Computed values

## tetragonal ordered AlAs0.5Sb0.5 [P-4m2]
PET-OMAD-S+D3(BJ) (machine-learned potential) results
remark: without LO-TO splitting
top optical phonon: 362 cm-1

## Pd3Fe [Fm-3m]
MEAM (force field) results
remark: without LO-TO splitting
top optical phonon: 256 cm-1

## rock-salt lithium hydride, uniaxial [111] strain of -0.8%
PBEsol+D3(BJ) results
remark: without LO-TO splitting
top optical phonon: 708 cm-1
experiment: unstrained LiH (Fm-3m): highest zone-centre phonon 590.4 cm⁻¹ (zone-centre TO phonon)

## trigonal Sr2VSnS6 [P-3m1]
MACE-MPA-0 (machine-learned potential) results
remark: without LO-TO splitting
top optical phonon: 344 cm-1

## SnO (stannous oxide), ultrathin sheet, +1% equibiaxial in-plane strain
SevenNet-l3i5 (machine-learned potential) results
remark: without LO-TO splitting
top optical phonon: 392 cm-1

## tetragonal Ca2RuSnO6 [P4/mmm]
MACE-MPA-0 (machine-learned potential) results
remark: without LO-TO splitting
top optical phonon: 788 cm-1

## cubic ordered Al0.75In0.25As [P-43m]
r²SCAN+D4 results
remark: without LO-TO splitting
top optical phonon: 372 cm-1

## WVN2 [P4/mmm]
SevenNet-l3i5 (machine-learned potential) results
remark: without LO-TO splitting
top optical phonon: 477 cm-1